Calculated properties

Q: What does HSE give for ZrTiGeSi$_3$ (C222$_1$, #20)?
A: The density of electronic states g(E) within roughly 0.4 eV on either side of the Fermi level is 0.300 states/eV per atom.

Task: estimate the HSE result for Y$_5$Sn$_3$(101) (I4/mcm, #140) (film thickness 13.5 Å) (remark: doubtful: it includes the strain energy of another functional's geometry).
Answer: specific surface energy 0.98 J m-2

Task: estimate the r²SCAN result for HfGeN$_2$O(010) (Cc, #9) (film thickness 9.3 Å).
Answer: avg. NN distance r$_{NN}$ 1.810 Å, slab thickness between the outermost nuclei 8.825 Å and closest atom–atom distance 1.743 Å

Task: estimate the PBE0 result for S-site P (PS) (next to 2 Sn and 1 Ti) in TiSn$_3$S$_8$ (R-3m, #166) (1 of 16 replaced).
Answer: calculated largest gap near E$_F$ 1.757 eV, calculated HOMO-LUMO energy gap ΔE$_{HL}$ 1.757 eV, total magnetic moment per cell 1 μB and maximum atom-resolved spin moment 0.339 μB

Q: What does DFT-LDA give for Ba$_3$MgGe$_2$(010) (Ibam, #72) (film thickness 23.0 Å) (remark: doubtful: it includes the strain energy of another functional's geometry)?
A: The specific surface energy is 0.47 J m-2.

Task: estimate the optB86b-vdW result for a neutral Rh vacancy in Y2Rh3Si (P63/mmc) (36-atom cell).
Answer: density of electronic states g(E) within roughly 0.4 eV on either side of the Fermi level 0.542 states/eV per atom

Q: What does OFR2 give for In2BiSb (P4mm)?
A: The V/N is 29.0 Å^3/atom.

Task: estimate the r²SCAN result for Ti4Ag3 (I4/mmm).
Answer: calculated bandgap 0.00 eV

Q: What does GGA-PBEsol give for Sr-site Ba (BaSr) in SrCaGe (P31m, #157) (1 of 9 replaced)?
A: The substitution energy is 0.10 eV.

Q: What does PET-OMAD-S (machine-learned potential) give for neutral interstitial C (C$_\text{i}$) in TaW$_4$MoN$_6$ (P-6m2, #187) (pure-element reservoirs, 48-atom supercell)?
A: The E$_{form}$ is 2.41 eV.

Task: estimate the HSE result for SrMg$_2$As$_2$(11-20) (P-3m1, #164) (film thickness 13.2 Å).
Answer: calculated lowest direct band-gap energy E$_{dir}$ 1.918 eV

Task: estimate the HSEsol result for SrNiSi(110) (P2$_1$3, #198) (film thickness 8.8 Å) (remark: doubtful: it includes the strain energy of another functional's geometry).
Answer: specific surface energy 1.12 J m-2

Task: estimate the rVV10 result for N substituting for S (site 2 of 4) in Hf2S2SeTe (P1) (1 in 8) (remark: doubtful: it relaxed to a cell whose proportions differ from the given one's by over 8%).
Answer: substitution energy 1.15 eV

Q: What does r²SCAN give for Co2Cu5 (R-3m)?
A: The magnetic moment per atom is 0.51 μB per atom.

Task: estimate the GAM result for a neutral In-site vacancy (VIn) in Sc$_6$ZnIn (P4/mmm, #123) (pure-element reservoirs, 32-atom supercell) (remark: doubtful: it includes the strain energy of another functional's geometry).
Answer: E$_{form}$ 3.95 eV

Task: estimate the HSE result for titanium dioxide-II(110) (film thickness 10.5 Å).
Answer: calculated bandgap 4.27 eV
When TiO2 (Pbcn) is measured, the band gap is 3.18 eV (powder, nanostructure, valence-loss EELS and UV-VIS diffuse reflectance).

Task: estimate the HISS result for In$_5$Sn$_6$(110) (C2/m, #12) (film thickness 16.2 Å).
Answer: density of electronic states g(E) within roughly 0.2 eV on either side of the Fermi level 0.392 states/eV per atom

Task: estimate the r²SCAN+SOC result for Ca2LaYAl4Si4 (C2/m).
Answer: E$_f$ -0.53 eV per atom

Task: estimate the SOGGA result for a neutral C interstitial in RhCu7 (Fm-3m) (32-atom cell, Rh-rich).
Answer: E$_{form}$ 1.65 eV

Q: What does GGA-PBEsol give for B-site Mn (MnB) in chalcopyrite CuBS$_2$ (1 of 8 replaced)?
A: The calculated largest gap near E$_F$ is 0.393 eV and the calculated HOMO-LUMO energy gap ΔE$_{HL}$ is 0.000 eV.
When CuBS2 (I-42d) is measured, the optical gap is 3.61 eV (at an unstated temperature, by diffuse reflectance, on a powder).

Q: What does GGA-PBEsol give for a neutral Ta-site vacancy (VTa) (site 1 of 2) in CrTiTaC$_3$ (Cm, #8) (pure-element reservoirs, 24-atom supercell)?
A: The E$_{form}$ is 5.68 eV.

Task: estimate the GGA-PBEsol result for Hf$_2$ZrNbN$_4$ (R-3m, #166) (remark: doubtful).
Answer: density of electronic states g(E) within roughly 0.4 eV on either side of the Fermi level 0.351 states/eV per atom

Task: estimate the vdW-DF-C09 result for a neutral Au-site vacancy (VAu) (site 2 of 4) in Ca$_3$Au$_8$Si$_3$ (P-1, #2) (pure-element reservoirs, 28-atom supercell) (remark: doubtful: it includes the strain energy of another functional's geometry).
Answer: E$_{form}$ 1.43 eV

Task: estimate the HSE result for Ta$_7$VCr$_2$Rh$_2$ (Cm, #8).
Answer: calculated bandgap 0.00 eV

Task: estimate the HSE result for neutral interstitial H (H$_\text{i}$) in LaZnSi (I4$_1$md, #109) (pure-element reservoirs, 30-atom supercell) (remark: doubtful: it includes the strain energy of another functional's geometry).
Answer: E$_{form}$ -0.80 eV

Task: estimate the GGA-PBEsol result for a neutral Cu-on-Pt antisite (site 2 of 4) in Pt9Cu2In (P4/mmm) (24-atom cell, from the pure elements).
Answer: E$_{form}$ 0.07 eV

Task: estimate the GGA-PBEsol result for Sn$_3$Sb$_4$ (C2/m, #12).
Answer: density of electronic states g(E) within roughly 0.4 eV on either side of the Fermi level 0.415 states/eV per atom

Task: estimate the OFR2 result for MoNi2Si2 (P4/mbm).
Answer: density of electronic states g(E) within roughly 0.4 eV on either side of the Fermi level 0.245 states/eV per atom

Task: estimate the HISS result for CaRuGa$_2$ (Pnma, #62).
Answer: calculated bandgap 0.00 eV

Task: estimate the EV93 result for the (100) surface of Mg3SSe2 (Immm) (5.7 Å film).
Answer: conduction band minimum below the vacuum level 3.63 eV

Q: What does r²SCAN give for Cd-site Fe (FeCd) in CdP$_2$ (cadmium diphosphide) (Pna2$_1$, #33) (1 of 8 replaced)?
A: The total magnetic moment per cell is 4 μB and the maximum atom-resolved spin moment is 3.293 μB.

Q: What does rev-vdW-DF2 give for the (001) surface of HfTiAuN (Cmcm) (8.6 Å film) (remark: doubtful: it includes the strain energy of another functional's geometry)?
A: The specific surface energy is 2.00 J m-2.